First-principles data

- C12H14Ru (P212121), at 1.5 GPa: rVV10 calculated smallest valence-to-conduction band gap at the same k-point 2.820 eV
- ScLiO2 (P63/mmc): LDA calculated smallest valence-to-conduction band gap at the same k-point 3.817 eV
- C₂₂H₁₀Cl₄N₂ (No. 2): HSE06+D3(BJ) calculated smallest valence-to-conduction band gap at the same k-point 2.096 eV
- SrCaTeO₅ (No. 1): PBEsol calculated smallest valence-to-conduction band gap at the same k-point 2.770 eV
- YTaN₂O (No. 12): PBEsol calculated smallest valence-to-conduction band gap at the same k-point 0.767 eV [measured: YTaN2O (alloy, Pnma): band gap 2.1 eV (diffuse reflectance)]
- GaBSi₄P₂ (No. 82): HSE06 calculated smallest valence-to-conduction band gap at the same k-point 0.876 eV
- ordered PbSe₀.₅Te₀.₅ (No. 129): HSE06@PBE calculated smallest valence-to-conduction band gap at the same k-point 0.692 eV [measured: PbSe0.5Te0.5 (alloy, Fm-3m): band gap 0.3 eV (300 K, optical gap)]
- Al₂NP (No. 160): LC-ωPBE calculated smallest valence-to-conduction band gap at the same k-point 5.301 eV